DFT-PBEsol predicts that CSi7 (I-42m) has a bulk modulus B of 114 GPa.

DFT-PBEsol gives cubic NiFe (Pm3̄m, no. 221) (using the FePd cell parameters) a magnetic moment per atom of 1.87 Bohr magnetons per atom. When unstrained Fe0.5Ni0.5 (alloy, Fm-3m) is measured, the saturation moment per atom is 1.56 μB (single crystal, 300 K, disordered, volume magnetization).

DFT-PBEsol gives cubic VZr₃C₄ (Pm3̄m, no. 221) a density ρ of 6.560 g cm⁻³, an average nearest-neighbour interatomic distance of 2.276 Å, a lattice parameter a of 4.552 Å and an average distance from the Zr site to its 6 nearest neighbors of 2.276 Å.

PET-OMat-S (machine-learned potential) gives trigonal GePbCSn (P3m1, no. 156) a formation enthalpy of 0.73 eV atom⁻¹.

DFT-r2SCAN predicts that monoclinic Ge₂Sc₂S₂Te₃ (Cm, no. 8) (P = 1.5 GPa) has a harmonic average of the effective mass of holes over crystal directions of 0.334 m₀.

MACE-MPA-0 (machine-learned potential) gives cubic NiFe₂ (Fd3̄m, no. 227) an atomic volume of 11.8 Å^3/atom.

DFT (LDA) gives orthorhombic PdPtSi₂ (Pmn2₁, no. 31) (remark: doubtful: it includes the strain energy of another functional's geometry) a formation enthalpy of -0.66 eV atom⁻¹.

DFT-HSE06 gives In2GaAs3 (P3m1) a calculated E_g (direct) of 0.163 eV.

PET-OMAD-S (machine-learned potential) predicts that zinc-blende GaN (F-43m) has an atomic volume of 11.4 Å^3/atom. When GaN (P63mc) is measured, the volume is 11.52 Å³/atom (diffraction).

DFT-PBE predicts that tetragonal GaCuSi (P4/nmm, no. 129) (-4.5% (001) biaxial strain, out-of-plane dimension fixed) (remark: doubtful) has a strain energy E_s of 42.85 meV atom⁻¹.

SevenNet-l3i5 (machine-learned potential) predicts that monoclinic Mg₃HgS₃Te (Cm, no. 8) has a formation enthalpy of -0.97 eV atom⁻¹.

DFT-PBEsol predicts that cubic CoHfSi (F4̄3m, no. 216) has a formation enthalpy of -0.63 eV atom⁻¹.

DFT-PBEsol gives RbMnTe2 (I-4m2) (+1.5% biaxial strain in the (001) plane) a lattice parameter a of 4.384 Å, a cell parameter along the c axis of 13.79 Å, a density ρ of 4.958 g cm⁻³, an average nearest-neighbour interatomic distance of 2.877 Å, a minimum first-shell coordination distance d_min of Te of 2.596 Å and a longest Te bond length in the first coordination shell of 2.596 Å. When unstrained RbMnTe2 (I-4m2) is measured, a = 4.539, c = 15.055 Å (single crystal, single-crystal X-ray diffraction).

DFT-PBE predicts that Ni2Ge (Pnma) (-0.75% biaxial strain in the (010) plane) has an electronic DOS in a window of about ±0.4 eV centered on the Fermi energy of 0.494 states/eV per atom, a strain energy E_s of 0.858 meV atom⁻¹ and a mean in-plane normal stress in the tension-positive convention of -1.530 GPa.

DFT-r2SCAN gives a two-dimensional (2D) nanosheet of MoWSe₄ (biaxially strained in plane by +2%) a lowest zone-centre optic mode frequency (negative when imaginary) of 99.51 cm^-1.

PET-OMat-S (machine-learned potential) predicts that orthorhombic HgNi₄Fe₃ (Pmmm, no. 47) (+1.6% (001) biaxial strain, out-of-plane dimension fixed) has a strain energy E_s of 6.166 meV atom⁻¹ and a mean in-plane normal stress in the tension-positive convention of 4.922 GPa.

DFT-r2SCAN gives ZrSSe (C2) an atomic volume of 25.2 Å^3/atom.

AM05 predicts that MAB phase AlMo₂B₂ has an electronic DOS in a window of about ±0.2 eV centered on the Fermi energy of 0.390 states/eV per atom.

LAK gives cubic perovskite caesium lead bromide an atomic volume of 43.0 Å^3/atom. In the lab, CsPbBr3 (Pm-3m) shows a volume of 40.45 Å³/atom (diffraction).

DFT-PBEsol predicts that trigonal Ca₂BaF₆ (P3̄m1, no. 164) has a formation enthalpy of -3.89 eV atom⁻¹.

PW91 predicts that Cs2NiF6 (Fm-3m) (remark: doubtful) has a harmonic average of the effective mass of holes over crystal directions of 6.371 m₀.

DFT-r2SCAN gives orthorhombic AgW (Pmma, no. 51) a formation enthalpy of 0.73 eV atom⁻¹.

DFT-PBEsol predicts that a two-dimensional (2D) nanosheet of PtSnTe₄ has an average nearest-neighbour interatomic distance of 2.719 Å, a geometric thickness (center to center of the outermost atoms) of 3.296 Å, a lattice parameter a of 3.989 Å, a lattice constant b of 6.956 Å and an average distance from the Te site to its 3 nearest neighbors of 2.798 Å.

DFT (LDA) predicts that tetragonal ZnCuS₂ (P4̄m2, no. 115) has a calculated bandgap of 0.00 eV.

rev-vdW-DF2 predicts that trigonal elemental sulfur (P3₂21, no. 154) ((0001)-plane biaxial strain: +1.5%) has an atomic volume of 24.1 Å^3/atom. As measured, unstrained S (Fddd) has a volume of 25.52 Å³/atom (diffraction).

DFT-PBEsol predicts that trigonal Ga₆PAs₃Sb₂ (P3m1, no. 156) has an electronic DOS in a window of about ±0.4 eV centered on the Fermi energy of 0.434 states/eV per atom.

DFT-PBEsol gives Ru2CoSn (P42/mmc) a magnetic moment per atom of 0.61 Bohr magnetons per atom.

DFT-PBE gives Hf2ZrTiO8 (Cmm2) (-3% uniaxial strain along [100]) a lattice parameter a of 6.595 Å, a lattice constant b of 6.806 Å, a cell parameter along the c axis of 6.432 Å, a density ρ of 7.178 g cm⁻³, an average nearest-neighbour interatomic distance of 2.011 Å and a minimum first-shell coordination distance d_min of Hf of 2.023 Å.

DFT-PBE gives Ti8Si7Ge (P2/m) (+2.4% uniaxial strain along [100]) an electronic DOS in a window of about ±0.4 eV centered on the Fermi energy of 0.599 states/eV per atom and a tension-positive uniaxial stress of 0.805 GPa.

DFT-PBEsol gives monoclinic Ga₃In₃N₄Sb₂ (Cm, no. 8) ((100)-plane biaxial strain: -3%) (remark: doubtful) a strain energy E_s of 14.95 meV atom⁻¹.

LAK predicts that tetragonal ZrAl₂SrO₆ (I4̄2m, no. 121) has an effective mass of electrons of 1.24 m₀.

DFT-PBEsol predicts that monoclinic BiTaS₅ (Pm, no. 6) (remark: doubtful: it relaxed to a cell whose proportions differ from the given one's by over 8%) has an atomic volume of 26.3 Å^3/atom.